Calculated properties

Within HSE, Na2Si2S5 (Pbcn, No. 60) is found to have a net magnetic moment of 0.00 μB/atom. Within r2SCAN+rVV10, TiSnO3 (R3m, No. 160) is found to have a net magnetic moment of 0.00 μB/atom. Ti7TaC8 (Fm-3m) was studied in r²SCAN, where its net magnetic moment equals 0.00 μB/atom. GeSi2S6 (Fdd2, No. 43) was studied in r2SCAN+rVV10, where its net magnetic moment equals 0.00 μB/atom. Cs3Cu5O4 (C2/m) was studied in r2SCAN+U, where its net magnetic moment equals 0.00 μB/atom. Within r²SCAN, TiOsIr2 (P4/mmm, No. 123) is found to have a net magnetic moment of 0.00 μB/atom. LiSnBi3 (P21/m) was studied in r2SCAN+rVV10, where its net magnetic moment equals 0.00 μB/atom. Within r2SCAN+U+rVV10, MgNiO2 (R-3m, No. 166) is found to have a net magnetic moment of 0.00 μB/atom. Within r2SCAN+rVV10, Ba11CdTe4O24 (I4_1/a, No. 88) is found to have a net magnetic moment of 0.00 μB/atom. Ba3MgHf6Ta2O21 (P6_3/mcm, No. 193) was studied in r²SCAN, where its net magnetic moment equals 0.00 μB/atom. Ni15Zn4As (P4/mmm, No. 123) was studied in r²SCAN (remark: the magnetic order is undecided), where its net magnetic moment equals 0.30 μB/atom. Within r²SCAN, ThRu3B (Pm-3m) is found to have a net magnetic moment of 0.00 μB/atom. Sr6La2Al5Ta3O24 (R-3m, No. 166) was studied in r²SCAN, where its net magnetic moment equals 0.00 μB/atom. Within HSE, Ba3Pb3TiNb4O18 (R3m) is found to have a net magnetic moment of 0.00 μB/atom. Within r²SCAN, NaLuF4 (C2/m, No. 12) is found to have a net magnetic moment of 0.00 μB/atom. Cu2MgHfO4 (C2/m, No. 12) was studied in r2SCAN+U, where its net magnetic moment equals 0.00 μB/atom. Within r²SCAN, Na2YInSe4 (P2/c, No. 13) is found to have a net magnetic moment of 0.00 μB/atom. Within r²SCAN, Co3Ni (Pm-3m, No. 221) is found to have a net magnetic moment of 1.57 μB/atom. VO (P-1) was studied in SCAN, where its net magnetic moment equals 0.00 μB/atom. Within r²SCAN, TbCu2Al (Fm-3m, No. 225) (remark: 4f moments left out) is found to have a net magnetic moment of 0.00 μB/atom. Within r²SCAN, K3OI (Pm-3m, No. 221) is found to have a net magnetic moment of 0.00 μB/atom. Within GGA-PBEsol, OsSb3 (Im-3, No. 204) is found to have a net magnetic moment of 0.00 μB/atom. Ag4SbPS6 (Cm, No. 8) was studied in r²SCAN, where its net magnetic moment equals 0.00 μB/atom. Within r²SCAN, K2Mg2Zn15 (R-3m) is found to have a net magnetic moment of 0.00 μB/atom. Within r²SCAN, Fe3Ni2 (I4/mmm, No. 139) is found to have a net magnetic moment of 1.97 μB/atom. In experiments on Fe0.6Ni0.4 (alloy, Fm-3m), the saturation moment per atom is 1.78 μB (magnetisation). Within r2SCAN+rVV10, Ba3GeO (Pm-3m, No. 221) is found to have a net magnetic moment of 0.00 μB/atom. La4Be5B11O27F (P1) was studied in r2SCAN+rVV10, where its net magnetic moment equals 0.00 μB/atom. Within r²SCAN, Li4Nd3Ge4 (Immm) (remark: 4f moments left out) is found to have a net magnetic moment of 0.00 μB/atom. As2S3 (P6_3, No. 173) was studied in r2SCAN+rVV10, where its net magnetic moment equals 0.00 μB/atom. NdNOF4 (P2_1/m, No. 11) was studied in r2SCAN+rVV10 (remark: 4f moments left out), where its net magnetic moment equals 0.00 μB/atom. K2OsF6 (P-3m1, No. 164) was studied in r2SCAN+rVV10 (remark: the magnetic order is undecided), where its net magnetic moment equals 0.00 μB/atom. AlS (Pnnm) was studied in r²SCAN, where its net magnetic moment equals 0.00 μB/atom.